Simulation summary

Experiment gives GdAl2 (Fd-3m) a bulk modulus of 75.3 GPa.
Task: estimate the r2SCAN meta-GGA result for GdAl2 [Fd-3m].
Answer: bulk modulus 82 GPa

Q: What does RPBE give for AuGa2 [Fm-3m]?
A: The bulk modulus is 60 GPa.

Q: What does RPBE give for half-Heusler MnIrSn?
A: The E_form is -0.2 eV atom⁻¹.

Task: estimate the BLYP result for CsInTe2 (cesium indium telluride) [No. 15].
Answer: E_form -0.8 eV atom⁻¹

Experimentally, KVO3 (Pbcm) has a band gap of 3.1 eV (powder, 295 K, diffuse reflectance).
Task: estimate the HSEsol result for potassium vanadium trioxide [No. 57].
Answer: calculated band gap 4.8 eV

As measured, CuI (F-43m) has a static permittivity of 6.5.
Q: What does GGA-PBEsol give for γ-CuI [F-43m]?
A: The low-frequency dielectric constant is 8.

Q: What does r2SCAN meta-GGA give for Re4Si7 (rhenium silicide) [No. 8]?
A: The E_form is -0.4 eV atom⁻¹.

When Na2ZnGe2S6 (Cc) is measured, the volume is 22.68 Å³/atom (293 K, diffraction).
Q: What does revPBE give for Na2ZnGe2S6 [Cc] (remark: it relaxed far from the starting structure)?
A: The mean atomic volume is 26 Å³/atom.